First-principles data

cubic MgZrCu$_4$ (F-43m, cubic) was studied in WC (remark: without LO-TO splitting), where its highest Γ-point phonon frequency equals 330 cm-1.

Within r²SCAN, tetragonal TaMo$_7$ (I4/mmm, tetragonal) is found to have an electron-phonon resistivity at 300 K of 6 μΩ cm.

orthorhombic Ga$_2$AlSb$_2$As (Imm2, orthorhombic) was studied in PET-OMat-S (machine-learned potential), where its lowest optical-branch frequency at the BZ center (negative for an imaginary mode) equals 56.84 cm-1, its orientation-averaged phonon thermal conductivity at room temperature equals 20.51 W/(m K) and its average κ$_L$ at room temperature (isotopically pure) equals 20.81 W/(m K).

Within PET-OMAD-S+D3(BJ) (machine-learned potential), orthorhombic Li$_2$CaI$_4$ (Cmmm, orthorhombic) is found to have a ΔH$_f$ of -1.7 eV/atom.

Within PBEsol, Ag2CaSnS4 (I-42m) is found to have a bulk modulus of 53 GPa.

Within Stillinger-Weber (force field), Cd2HgZnTe4 (P3m1) (+2.25% shear strain between [0001] and [11-20]) (remark: without LO-TO splitting) is found to have a highest Γ-point phonon frequency of 262 cm-1.

WSSe (Cm) was studied in rVV10, where its highest Gamma-point phonon wavenumber of the calculated cell equals 392.2 cm-1.

Zn3S2Te (Imm2) was studied in HSE06, where its volume equals 23 Å³/atom.

Within WC, trigonal Ba$_2$SrAs$_2$ (P-3m1, trigonal) is found to have a volume of 35 Å³/atom.

Within r²SCAN-L, rhombohedral Ta$_2$Ni$_3$Ir (R-3m, rhombohedral) (same cell size and shape as Ta$_2$CoNi$_3$) is found to have a density of states within about 0.2 eV of the Fermi energy of 1.079 states/eV per atom.

Within HSE06, tetragonal YNiHgGe$_2$ (I-4m2, tetragonal) ((001) in-plane biaxial strain of +0.75%) is found to have a density of states within about 0.2 eV of the Fermi energy of 0.190 states/eV per atom, an E$_{strain}$ of 1.083 meV atom⁻¹ and a mean biaxial stress (tension positive) of 1.142 GPa.

tetragonal RhCo$_5$ (P4/mmm, tetragonal) was studied in r²SCAN+rVV10, where its magnetic moment per atom equals 1.7 μ_B/atom.

monoclinic Na$_2$LiAg$_2$AuC$_6$ (C2, monoclinic) was studied in PBEsol, where its volume equals 19 Å³/atom.

hexagonal YPt$_2$Al$_3$ (P6/mmm, hexagonal) was studied in TPSS, where its ΔH$_f$ equals -1.0 eV/atom.

hexagonal Zr$_5$Ta (P-62m, hexagonal) was studied in HSE06 (remark: doubtful: the cell is unstable against strain in DFT), where its VRH shear modulus G equals 30.04 GPa, its isotropic Young's modulus in the Voigt–Reuss–Hill (VRH) scheme equals 82.68 GPa, its elastic constant C$_{11}$ equals 142.5 GPa, its elastic constant C$_{12}$ equals 108.8 GPa, its elastic constant C$_{13}$ equals 72.71 GPa and its elastic constant C$_{33}$ equals 209.3 GPa.

orthorhombic CsAgCdSe$_2$ (Cmme, orthorhombic) was studied in PBEsol+D3 (remark: doubtful: it includes the strain energy of another functional's geometry), where its ΔH$_f$ equals -0.7 eV/atom.

tetragonal ScZrN$_2$ (P4/mmm, tetragonal) was studied in PET-OMAD-S (machine-learned potential), where its volume equals 11 Å³/atom.

Within TPSS, In2BP3 (I-4m2) (+1.5% uniaxial strain along [001]) is found to have a volume of 21 Å³/atom.

Within AM05, tetragonal GaAl$_2$P$_2$Sb (I-4m2, tetragonal) is found to have a calculated energy gap of 1.0 eV.

Within PET-OMAD-S+D3(BJ) (machine-learned potential), CuAu-ordered copper indium diselenide ((001) in-plane biaxial strain of +1.5%) is found to have an E$_{strain}$ of 1.772 meV atom⁻¹ and a mean biaxial stress (tension positive) of 0.792 GPa.

CsClF6 (R-3) (+1.6% biaxial strain in the (0001) plane) was studied in DD-RSH-CAM+SOC, where its calculated energy gap equals 7.1 eV.

Within HSE06, CrB-type niobium monoboride is found to have a density of states within about 0.2 eV of the Fermi energy of 0.212 states/eV per atom and an average Fermi velocity of 6.595 10⁵ m/s.

CsRbCd2As2 (P4mm) was studied in r²SCAN, where its hole effective mass m$_h$* harmonically averaged over directions equals 0.446 m0.

monoclinic SrCa$_5$P$_3$At$_3$ (Cm, monoclinic) was studied in DD-r²SCANH, where its calculated minimum vertical band gap equals 3.270 eV.

rhombohedral SrHgC$_2$O$_6$ (R-3, rhombohedral) was studied in MACE-MPA-0 (machine-learned potential), where its elastic constant C$_{44}$ equals 12.86 GPa, its ν (Hill average) equals 0.426, its polycrystalline longitudinal sound velocity equals 4.182 km/s, its v$_t$ (polycrystal) equals 1.499 km/s and its Debye temperature from elastic constants equals 211.1 K.

tetragonal SrTiPt$_2$Al (I-4m2, tetragonal) was studied in PET-MAD-S 1.6 (machine-learned potential), where its elastic constant C$_{44}$ equals 43.73 GPa, its ν (Hill average) equals 0.331, its polycrystalline longitudinal sound velocity equals 4.030 km/s, its v$_t$ (polycrystal) equals 2.024 km/s and its Debye temperature from elastic constants equals 247.5 K.

Within HSE06, hexagonal Mo$_6$GeSi$_2$ (P-62m, hexagonal) is found to have a density of states within about 0.2 eV of the Fermi energy of 0.390 states/eV per atom.

cubic ZrNbW$_4$ (F-43m, cubic) was studied in PET-OMAD-S (machine-learned potential), where its VRH shear modulus G equals 83.27 GPa, its isotropic Young's modulus in the Voigt–Reuss–Hill (VRH) scheme equals 222.7 GPa, its elastic constant C$_{11}$ equals 322.6 GPa, its elastic constant C$_{12}$ equals 179.8 GPa, its elastic constant C$_{44}$ equals 92.27 GPa and its ν (Hill average) equals 0.337.

Within PBEsol, wolframite-type scandium tantalate (-3% strain along the [010] axis, no transverse cell relaxation) (remark: without LO-TO splitting) is found to have a highest Γ-point phonon frequency of 838 cm-1.

When Ga2O3 (β, C2/m) is measured, the thermal conductivity is 21 W/(m K). rhombohedral gallium oxide (R3m, rhombohedral) was studied in PBEsol, where its lowest optical-branch frequency at the BZ center (negative for an imaginary mode) equals 125.7 cm-1, its orientation-averaged phonon thermal conductivity at room temperature equals 7.572 W/(m K), its 300 K lattice thermal conductivity (LTC) transverse to the c axis equals 7.599 W/(m K), its c-axis phonon thermal conductivity κ$_{ph}$ at room temperature equals 7.519 W/(m K) and its average κ$_L$ at room temperature (isotopically pure) equals 7.609 W/(m K).

Measurements on SrTiO3 (I4/mcm) find a band gap of 3.2 eV (single crystal, 4.2 K, spectroscopic ellipsometry). Within vdW-DF3-opt2, antiferrodistortive strontium titanate is found to have a calculated energy gap of 2.0 eV.

tetragonal ordered GaAs$_{0.25}$P$_{0.75}$ (I-42m, tetragonal) was studied in HSE06, where its calculated minimum vertical band gap equals 2.197 eV.